Simulation summary

Within GFN1-xTB (tight binding), TaSi7C8 (P3m1) is found to have an atomic volume of 11.6 Å3/atom.
AlGaP2 (aluminum gallium phosphide) (No. 156) ((0001) biaxial strain, ε = -1%) was studied in PBE, where its me* equals 0.29 m_e.
TcNBr (No. 187) was studied in LDA, where its E_f equals 0.14 eV atom⁻¹.
2H-MoTe2 (No. 194) ((0001) biaxial strain, ε = +4.5%) was studied in HSE06@PBE, where its computed minimum vertical band gap equals 1.184 eV. As measured, MoTe2 (P63/mmc) has a smallest direct gap of 1.06 eV (roughly, as the A exciton's energy, at an unstated temperature, by spectroscopic ellipsometry, on exfoliated multilayer flakes).
Ag5CuSn2 (Pmm2) (-1.2% uniaxial strain along [100]) was studied in WC, where its density of states N(E) averaged over approximately EF ± 0.2 eV equals 0.289 states/eV per atom.
Within LAK, a two-dimensional (2D) nanosheet of GeBiSbTe4 (remark: doubtful) is found to have a CBM depth below vacuum of 4.13 eV.
Within SevenNet-0 (machine-learned potential), pre-perovskite PbTiO3 ((110) biaxial strain, ε = +2%) is found to have a strain energy Es of 4.610 meV per atom and a mean biaxial stress (tension positive) of 2.316 GPa.
Sr2BiAsO6 (I4/m) (-4.5% biaxial strain in the (001) plane, other dimensions held) was studied in HSE06@PBE, where its computed minimum vertical band gap equals 3.926 eV.